{"formula": "rhombohedral Ba2Cu3", "sg": "#166", "xc": "GGA-PBEsol", "ΔEf [eV/atom]": 0.1}
{"formula": "hexagonal KNaYb2Se4", "sg": "#187", "case": "1 + 1 superlattice", "xc": "r²SCAN", "V/N [Å3/atom]": 26}
{"formula": "tetragonal SnSe2 (tin diselenide)", "sg": "#122", "measured": "SnSe2 (P-3m1): volume = 25.73 Å³/atom (diffraction)", "xc": "HSE", "V/N [Å3/atom]": 34}
{"formula": "triclinic Ag2AlFeCl6I2", "sg": "#1", "case": "2 + 2 superlattice", "xc": "HSE", "V/N [Å3/atom]": 35}